Calculated properties

Formula; Space group; Case; Functional; Incompressibility [GPa]; lab value
HfNiSi; F-43m; -; DFT (PBE); 152; -
O1 Zn1; -; at 4 gigapascals; DFT (PBEsol); 165; O1 Zn1 (zincite, P63mc) at ambient pressure: bulk modulus 142.6 GPa (single crystal, 298 K, adiabatic, constant electric field)
B6 Nb2 Ti1; No. 166; -; DFT (PBEsol); 292; -
chalcopyrite CuInTe2; -; -; DFT (PBEsol); 51; bulk modulus 45 GPa (at room temperature)
chalcopyrite Ga2PAs; No. 122; -; DFT (PBEsol); 77; -
B1 PbSe; -; -; GFN1-xTB (tight binding); 97; bulk modulus 54.1 GPa (298 K)
Ge1 Mg1 N2; No. 166; -; SevenNet-0 (machine-learned potential); 187; -
Si3 Sn1; No. 156; -1% (0001) biaxial strain; DFT (PBEsol); 79; -